First-principles data

tetragonal CaLaRu4Be4 (space group P4/mmm); r2SCAN+rVV10; formation energy per atom: -0.04 eV per atom
cubic Th4SbTe3 (space group Im-3m); DFT-r2SCAN; formation energy per atom: -1.18 eV per atom
Li2CaAl (space group Fm-3m); anisotropic Eliashberg theory in PBEsol; anisotropic Eliashberg T_c: 1.7 K
LaAgTa4O12 (space group Amm2); DFT-r2SCAN; net magnetization: 0.00 Bohr magnetons per atom
tetragonal In2SbTe (space group P4/mmm); DFT-r2SCAN; cell volume per atom: 29.0 A^3/atom
NbMoB4 (space group P6/mmm); vdW-DF3-opt2; formation energy per atom: -0.52 eV per atom
PdSi5P4 (space group I-4); r2SCAN, of the electrons alone, at long wavelengths; double refraction: 0.016; index of refraction: 3.998
trigonal Cs2LiLaI6 (space group P-3m1); r2SCAN+rVV10; net magnetization: 0.00 Bohr magnetons per atom
L21 Cu2MnSn; DFT-r2SCAN; crystallographic density D_x: 8.38 g/cm³; energy relative to competing phases: 71 meV/atom; E_coh: 3.56 eV per atom; density of states at the Fermi level: 0.25 per eV per atom
monoclinic BiBrF2 (space group C2/m); optB86b-vdW; crystallographic density D_x: 6.15 g/cm³
langbeinite-type Rb2Mg2W3O12; DFT-HSE06; calculated minimum vertical gap between the valence and conduction bands: 6.07 eV
rhombohedral Tl2SrSe2 (space group R-3m); r2SCAN+rVV10; net magnetization: 0.00 Bohr magnetons per atom
monoclinic RaTeI (space group C2/m); r2SCAN+rVV10; calculated Kane parameter E_p for the transition across the lowest direct bandgap: 0.15 eV
orthorhombic Zr7F26 (space group Ibam); DFT-r2SCAN; cell volume per atom: 14.8 A^3/atom
monoclinic Rb2Ba2CeO5 (space group C2); DFT-r2SCAN; crystallographic density D_x: 5.45 g/cm³; energy relative to competing phases: 33 meV/atom; E_coh: 4.99 eV per atom
orthorhombic La3Ge2Cl (space group Immm); DFT-r2SCAN; crystallographic density D_x: 5.55 g/cm³; energy relative to competing phases: -15 meV/atom; density of states at the Fermi level: 0.18 per eV per atom
monoclinic CdIn2Se4 (cadmium indium selenide) (space group P2/m); r2SCAN+rVV10; net magnetization: 0.00 Bohr magnetons per atom
trigonal In3AsTe2Br2 (space group P3m1); r2SCAN+rVV10, averaged at 300 K; average hole effective mass: 0.94 m_e
monoclinic RbZnVO4 (space group P2_1/c); DFT-r2SCAN; crystallographic density D_x: 3.73 g/cm³; energy relative to competing phases: -25 meV/atom; E_coh: 4.92 eV per atom
monoclinic Zr2Ge2SbTe (space group P2_1/m); DFT-r2SCAN; formation energy per atom: -0.76 eV per atom
orthorhombic Ra2Pd2Cd (space group Immm); phonons alone in r2SCAN, at 300 K; electron λ_mfp (300 K, r2SCAN): 3.6 nm
AlB2-type BaGa2; DFT-PBEsol; ρ(300 K) for 8 nm × 8 nm wire: 118.9 uOhm cm
orthorhombic KTaNbO5 (space group Amm2); r2SCAN+rVV10, from the optical spectrum; plasma frequency of the Drude term: 3.79 eV
monoclinic Cs3AsO4 (cesium orthoarsenate) (space group Cm); DFT-r2SCAN; crystallographic density D_x: 4.65 g/cm³; E_coh: 3.86 eV per atom
Ir2GaGe (space group P21/m); DFT-PBEsol; crystallographic density D_x: 14.75 g/cm³; density of states at the Fermi level: 0.27 per eV per atom
monoclinic Na4CaP6O18 (space group C2/c); DFT-r2SCAN; cell volume per atom: 12.7 A^3/atom [experiment: volume 12.81 Å³/atom (293 K, diffraction)]
cubic NaAg2CoF6 (space group Fm-3m); r2SCAN+U; formation energy per atom: -1.92 eV per atom
trigonal Dy4O3Cl6 (space group P-31m), temperature: 300, mass of: Cl, mass: 4.0; Boltzmann equation in r2SCAN+rVV10, with Cl's mass set to 4; orientation-averaged phonon thermal conductivity at room temperature from the Boltzmann transport equation using r²SCAN and a modified mass for one element: 8.15 W/m·K; largest principal value of the r2SCAN BTE lattice thermal conductivity tensor at room temperature with the mass of one element artificially altered: 11.83 W/m·K; lattice thermal conductivity along the least conductive direction at room temperature (BTE, r2SCAN, one element's atomic mass modified): 0.78 W/m·K; κ_lat anisotropy ratio (max/min) at room temperature from the r2SCAN phonon BTE with mass substitution on a single element: 15.09; κ_lat (avg., isotopically pure, 300 K, r2SCAN-BTE, mass of one element modified): 8.24 W/m·K; r²SCAN BTE mode-averaged phonon linewidth normalized by frequency at room temperature with mass substitution on one element: 1.8 %
rhombohedral CsGeF3 (space group R3m); DFT-HSE06; calculated minimum vertical gap between the valence and conduction bands: 4.90 eV
MnH3AsO6 (space group P1); r2SCAN+rVV10; largest site-resolved magnetic moment: 2.40 μ_B; J_s: 0.00 T; energy of the lowest non-ferromagnetic order relative to the ferromagnetic state: -1 meV per magnetic atom
Li9Cu5Si5 (space group I-4); DFT-PBEsol; formation energy per atom: -0.27 eV per atom
NaLi2AlAs2 (space group I-42d); DFT-r2SCAN; electronic contribution to the dielectric constant from r2SCAN: 7.13